Simulation summary

* Ru2Ga3 intermetallic (I4/mmm): PBEsol+DMFT largest paramagnetic-state d-shell local moment at long times 0.078 μ_B, largest instantaneous d-shell magnetic moment 1.438 μ_B, quasiparticle mass renormalization 1.100
* BrCl3Zr (Pmn21): HSE06+D3(BJ) theoretical Eg^dir 5.127 eV
* half-Heusler LiMgP (F-43m): GLLB-SC theoretical Eg^dir 4.157 eV
* barium lutetium oxide (Ba2Lu2O5) (Ima2): MACE-MPA-0 (machine-learned potential) formation energy per atom -3.29 eV per atom
* Au2F2SSeSr2 (P4mm): r²SCAN reciprocal of the direction-averaged inverse hole effective mass 0.657 m_0
* calcium nickel boride (CaNi3B) (P4mm): optPBE-vdW (remark: without LO-TO splitting) highest phonon wavenumber at q = 0 (without LO–TO splitting) 475 cm-1
* Mg2YAg3 intermetallic (P4/mmm), fixed Mg2YPd3 cell: r²SCAN mean nearest-neighbour distance 2.800 Å, mean bond length between the Ag site and its 14 nearest neighbours 3.037 Å
* LaRhIn2 intermetallic (Cmcm): HISS theoretical band gap 0.00 eV
* NiPtAl2 (P4/mmm), -0.8% uniaxial strain along [001]: SevenNet-l3i5 (machine-learned potential) (remark: doubtful: it relaxed to a cell whose proportions differ from the given one's by over 8%) volume per atom 13.5 Å^3/atom
* HgMn3STe3 (C2): MACE-MPA-0 (machine-learned potential) bulk modulus 38 GPa
* CrIr5 intermetallic (Cmmm), fixed CrCu5 cell: PBEsol DOS within ~0.2 eV of EF 0.739 states/eV per atom
* Ru4CoNi5 intermetallic (P2/m): rVV10 DOS within ~0.4 eV of EF 1.395 states/eV per atom, spin polarisation near the Fermi level -28.23 %, largest local magnetic moment (spin contribution) 1.728 μ_B
* CaAg2Sn3 intermetallic (P6/mmm): HSE06 C33 111.9 GPa, C44 1.09 GPa, Poisson's ratio (Hill) 0.411, polycrystalline P-wave velocity 3.207 km s⁻¹, aggregate shear-wave velocity VS 1.248 km s⁻¹, θD from elastic constants 142.5 K
* NbTa2C3 (C2/m): HSE06 volume per atom 11.0 Å^3/atom
* cadmium mercury zinc selenide (Cd2Hg2ZnSe5) (R3m), (10-10) plane strained biaxially by +2.4%: r²SCAN elastic strain energy 7.273 meV per atom, average in-plane stress (tensile positive) 1.737 GPa
* W5Ru3 intermetallic (Cmmm): r²SCAN volume per atom 15.1 Å^3/atom
* copper zinc gallium telluride (CuZn2GaTe4) (I-42m), (100) plane strained biaxially by -0.8%: PBEsol lowest optical-branch frequency at the BZ center (negative for an imaginary mode) 53.56 cm-1
* 3R-MoS2, pressure: 2 GPa: PET-MAD-S 1.6+D3(BJ) (machine-learned potential) volume per atom 17.1 Å^3/atom [measured: MoS2 (R3m) at ambient pressure: volume = 17.73 Å³/atom (diffraction)]
* CdMgSSe (R3m), -1.5% biaxial strain in the (0001) plane: MS-PBEl theoretical band gap 1.59 eV
* MgZr2Cu intermetallic (P4mm): r²SCAN ab-plane electron-phonon resistivity at 300 K 24.52 μΩ cm, c-axis electron-phonon resistivity at 300 K 26.57 μΩ cm, electron-phonon coupling strength λ 0.309, mean free path of electrons at 300 K 7.894 nm
* Cs2Na2HgSb2 (R-3m): BLYP+D3(BJ) volume per atom 42.5 Å^3/atom
* O2SSc2 (P-3m1), (0001) plane strained biaxially by +1.5%: PBEsol theoretical Eg^dir 2.831 eV
* Pt3Ga intermetallic (Pm-3m), fixed Pt3Pb cell: r²SCAN (remark: without LO-TO splitting) highest phonon wavenumber at q = 0 (without LO–TO splitting) 127 cm-1
* cesium aluminum chloride (Cs2AlCl5) (P4/mmm): PBEsol effective mass of electrons 0.57 m_0
* BiI2O2Y (P4mm), (001) plane strained biaxially by +1%: rVV10 lowest optical-branch frequency at the BZ center (negative for an imaginary mode) 43.58 cm-1
* Ge2Si3Sn5 (Imm2), (100) plane strained biaxially by -0.8%: PBEsol DOS within ~0.2 eV of EF 0.126 states/eV per atom, elastic strain energy 0.938 meV per atom, average in-plane stress (tensile positive) -0.665 GPa
* wurtzite MgSe (P63mc), -1.5% biaxial strain in the (10-10) plane: PBEsol+D3(BJ)+SOC (remark: without LO-TO splitting) highest phonon wavenumber at q = 0 (without LO–TO splitting) 303 cm-1
* BBrO3Pb2 (P321): r²SCAN formation energy per atom -1.82 eV per atom
* Ba2CuAl7 (P-4m2): HSE03 theoretical band gap 0.00 eV
* MgScCu4 intermetallic (F-43m), uniaxial [111] strain of +1%: HSE06 lowest optical-branch frequency at the BZ center (negative for an imaginary mode) 105.4 cm-1
* titanium molybdenum nitride (TiMo2N) (P4/nmm): HISS DOS within ~0.2 eV of EF 0.363 states/eV per atom
* K2NaBi intermetallic (P63/mmc): MACE-MPA-0 (machine-learned potential) (remark: without LO-TO splitting) highest phonon wavenumber at q = 0 (without LO–TO splitting) 135 cm-1